Computed values

Q: What does r2SCAN+SOC give for stannite BeCu2SnSe4?
A: The computed band gap is 0.00 eV.

Q: What does HSE06+BSE give for CaGeCl4 (C2/m)?
A: The binding energy of the lowest direct exciton is 0.791 eV and the refractive index at 589 nm with excitons is 2.181.

Task: estimate the PBEsol result for monoclinic Ge2SSeTe2 (C2).
Answer: computed smallest direct gap 0.482 eV

Q: What does PET-OMat-S+D3(BJ) (machine-learned potential) give for 1T-HfSe2 (P-3m1) (biaxially strained by +0.75% in the (0001) plane)?
A: The energy relative to the unstrained cell is 1.237 meV/atom and the mean in-plane stress, positive in tension is 1.067 GPa.

Task: estimate the r2SCAN+D4 result for delafossite CuAlO2 (R-3m) (+0.8% uniaxial strain along [11-20]).
Answer: static dielectric constant 9.0
Experiment gives unstrained CuAlO2 (R-3m) a static permittivity of 9.3 (single crystal, in the basal plane, infrared reflectance and fringe fit).

Q: What does r2SCAN give for orthorhombic Fr4BiAsSb4 (Fmm2)?
A: The volume is 51.3 Å³ per atom.

Q: What does r2SCAN give for tetragonal WNb2Rh3 (P4/mmm) (remark: without LO-TO splitting)?
A: The highest zone-center phonon frequency is 220 cm⁻¹.

Q: What does HISS give for orthorhombic TiHf2NbC4 (Pmm2) (lattice parameters set to TiTa2NbC4 values)?
A: The computed band gap is 0.00 eV.

Task: estimate the SevenNet-0 (machine-learned potential) result for orthorhombic La2InGe (Amm2).
Answer: volume 30.0 Å³ per atom

Task: estimate the HSE06 result for rhombohedral CsBa2O6At (R-3) (lattice parameters set to RbBa2O6At values) (remark: without LO-TO splitting).
Answer: highest zone-center phonon frequency 691 cm⁻¹

Task: estimate the PBEsol result for monoclinic CaBi2O4 (C2/m).
Answer: volume 17.1 Å³ per atom

Task: estimate the r2SCAN result for trigonal HfSn2O6 (P-31m) (under uniaxial strain of -1.2% in the [0001] direction).
Answer: lowest optical phonon at the zone centre (negative if imaginary) 103.5 cm⁻¹, mean electronic relative permittivity 4.215, long-wavelength refractive index (mean over directions) 2.053 and birefringence (extraordinary less ordinary index) -0.081

Task: estimate the rSCAN result for Ca2MgTeO6 (C2/m).
Answer: hole mass (harmonic mean over directions) 1.805 m_e

Q: What does HSE06 give for tetragonal Ru2Al3 (I4/mmm) (-4.5% biaxial strain in (110), no Poisson relaxation)?
A: The lowest optical phonon at the zone centre (negative if imaginary) is 156.4 cm⁻¹.

Q: What does PBEsol+SOC give for trigonal WVS3Se (P3m1)?
A: The density of states within about 0.2 eV of the Fermi level is 0.375 states/eV per atom, the largest spin moment on one atom is 0.664 μB and the largest orbital moment on one atom, in size is 0.003 μB.

Task: estimate the r2SCAN result for CaCu (R-3m).
Answer: volume 26.5 Å³ per atom

Q: What does PBEsol give for tetragonal Ti2C (P42/mnm)?
A: The density of states within about 0.2 eV of the Fermi level is 0.675 states/eV per atom, the Drude plasma energy (mean over directions) is 3.829 eV, the Drude plasma energy (in the basal plane) is 3.625 eV, the Drude plasma energy (along c) is 4.208 eV, the resistivity times mean free path, ρλ (mean over directions) is 11.19 10⁻¹⁶ Ω m² and the resistivity times mean free path, ρλ (in the basal plane) is 12.57 10⁻¹⁶ Ω m².

Q: What does PBEsol on HSE06 bands + spin-orbit coupling give for orthorhombic Sc2Se3 (Immm) (under uniaxial strain of -0.5% in the [010] direction)?
A: The electron mobility at 300 K (mean over directions) is 88.56 cm²/(V s), the electron mobility at 300 K (along the stress) is 39.15 cm²/(V s), the electron mobility at 300 K (across the stress, on average) is 113.3 cm²/(V s), the hole mobility at 300 K (mean over directions) is 162.1 cm²/(V s), the hole mobility at 300 K (along the stress) is 144.2 cm²/(V s) and the hole mobility at 300 K (across the stress, on average) is 171.0 cm²/(V s).

Task: estimate the DD-r2SCANH result for wurtzite BeTe (P63mc).
Answer: computed smallest direct gap 3.862 eV
When BeTe (F-43m) is measured, the smallest direct gap is 4.1 eV (298 K).

Task: estimate the HSE06 result for cubic ScHfIrCu (F-43m).
Answer: lowest optical phonon at the zone centre (negative if imaginary) 85.90 cm⁻¹

Task: estimate the r2SCAN+SOC result for tetragonal Fr2LiScBr2Cl4 (I4/mmm) (remark: doubtful).
Answer: mean electron effective mass 2.94 electron masses

Task: estimate the PET-OMat-S (machine-learned potential) result for rhombohedral LaPt4Al3 (R-3m) (remark: without LO-TO splitting).
Answer: highest zone-center phonon frequency 337 cm⁻¹

Task: estimate the HSE06 result for Zr4GaO2S (P-6m2).
Answer: volume 15.1 Å³ per atom

Task: estimate the PET-OMat-S (machine-learned potential) result for monoclinic InGaAl2Sb3As (Cm) (remark: without LO-TO splitting).
Answer: highest zone-center phonon frequency 316 cm⁻¹